Simulation summary

At the rVV10 level, AlBN2 [P-6m2] shows a volume of 12.6 Å³/atom.
According to PET-OMat-S (machine-learned potential), LaPb3 [Pm-3m, No. 221] (on the lattice of LaSn3) has a longitudinal speed of sound in a polycrystal of 3.171 km/s, a transverse speed of sound in a polycrystal of 1.668 km/s and an elastic Debye temperature of 183.0 K.
Measurements on AgCl (cerargyrite, Fm-3m) find a density of 5.56 g/cm³ (given as specific gravity). According to DFT-PBEsol, AgCl [P63mc] has a lattice constant a of 4.199 Å, a lattice constant c of 6.686 Å, a density of 4.663 g/cm³ and a mean distance to the nearest neighbour of 2.545 Å.
At the EAM (force field) level, CoFe2Pt [Pmmm, No. 47] shows a volume of 11.9 Å³/atom.
According to DFT (LDA), Ge3O8Si [P2/m, No. 10] (-1% biaxial strain in the (100) plane) has a hole mass (harmonic mean over directions) of 1.275 m_e.
According to DFT-PBE, AsCuIPt [P3m1, No. 156] has a density of 8.607 g/cm³, a mean distance to the nearest neighbour of 2.572 Å, a lattice constant a of 3.900 Å and a mean distance from the Cu site to its 7 nearest neighbours of 2.717 Å.
According to MACE-MPA-0 (machine-learned potential), N3NbTiV [Imm2, No. 44] (+3% biaxial strain in the (100) plane) has a volume of 10.0 Å³/atom.
As measured, unstrained FeF3 (R-3c) has a volume of 12.98 Å³/atom (diffraction). According to PET-OMat-S (machine-learned potential), ReO3-type ferric fluoride [Pm-3m, No. 221] (+1.6% biaxial strain in the (001) plane) has a volume of 15.3 Å³/atom.
According to DFT-PBEsol, MoN5V4 [R-3m, No. 166] (at 8 GPa) has a volume of 8.6 Å³/atom.
According to DFT-PBE, GeO4Sn [Pmn21, No. 31] has a longest distance from Sn to its first shell of neighbours of 2.108 Å.
At the LAK level, CuBiO2 [Immm] (-1.5% biaxial strain in the (010) plane) shows a hole mass (harmonic mean over directions) of 1.508 m_e, an energy relative to the unstrained cell of 5.223 meV/atom and a mean in-plane stress, positive in tension of -2.786 GPa.
According to PET-MAD-S 1.6 (machine-learned potential), C5GeSi4 [R3m, No. 160] has a lowest optical phonon at the zone centre (negative if imaginary) of 134.0 cm⁻¹.
At the rigid-ion Morse (force field) level, monoclinic zirconium oxide (+2% biaxial strain in the (001) plane) shows an energy relative to the unstrained cell of 15.46 meV/atom and a mean in-plane stress, positive in tension of 10.32 GPa.
According to DFT-PBE, MnPTa [P4/nmm, No. 129] has a density of states within about 0.2 eV of the Fermi level of 0.515 states/eV per atom, a spin polarisation near the Fermi level of -2.32 % and a largest spin moment on one atom of 1.626 μB.
In the lab, unstrained LiNbO3 (R-3c) shows a volume of 10.29 Å³/atom (diffraction). According to WC, paraelectric LiNbO3 [R-3c] (-1.5% biaxial strain in the (0001) plane) has a volume of 10.5 Å³/atom.
Experiment gives Sn3N4 (γ, spinel, Fd-3m) a band gap of 1.55 eV. According to PBE+D3, Sn3N4 [P31c] has a theoretical smallest direct gap of 0.395 eV.